First-principles data

cubic MnFeNiSi (space group F-43m, No. 216) was studied in r2SCAN meta-GGA, where its largest atomic moment equals 3.19 μB, its magnetisation equals 1.31 T, its size of the spin polarisation at Fermi level equals 100 % and its lead of parallel spins over the best other order equals 78 meV per magnetic atom.

trigonal MgGaIO6 (space group P321, No. 150) was studied in r2SCAN meta-GGA, where its volume equals 10.7 Å³ per atom.

Within DFT (PBEsol), tetragonal La6Cu5Sb8 (space group I-4, No. 82) is found to have a magnetic moment of 0.00 μB per atom.

Sc2Te3 (space group C2/m) was studied in r2SCAN meta-GGA, where its magnetic moment equals 0.00 μB per atom.

Within r2SCAN+rVV10, monoclinic Li2TaNbO4 (space group Pm, No. 6) is found to have a shear modulus of 94 GPa and a Young's modulus of 233 GPa.

monoclinic RbIn3Mo12Se5S7 (space group Pm, No. 6) was studied in HSE06 hybrid DFT, where its calculated band gap equals 0.08 eV.

A (10-10) slab of hexagonal Ba6CuSb2 (space group P-62m, No. 189) was studied in r2SCAN meta-GGA, where its ionization energy equals 2.10 eV.

The (1-10) surface of Mg4NbV4P15O48 (space group P1) was studied in r2SCAN+U (remark: may be polar), where its surface energy equals 0.96 J/m².

tetragonal Pt2Be (space group P4/mmm, No. 123) was studied in r2SCAN meta-GGA, where its density equals 17.46 g/cm³, its cohesive energy equals 5.62 eV/atom and its states at Fermi level equals 0.38 per eV per atom.

Within a hybrid's calculation of manganese's light (HSE06 ΔSCF on r2SCAN+U's structure, scaled to measurement), thiogallate-type cadmium thioaluminate is found to have an energy of Mn²⁺'s emission of 2.11 eV.

monoclinic Ca2HfTiO6 (space group Pc, No. 7) was studied in r2SCAN meta-GGA, where its formation energy equals -3.54 eV per atom.

orthorhombic LuMnB2 (space group Pnma, No. 62) was studied in r2SCAN meta-GGA, where its shear modulus equals 133 GPa and its Young's modulus equals 299 GPa.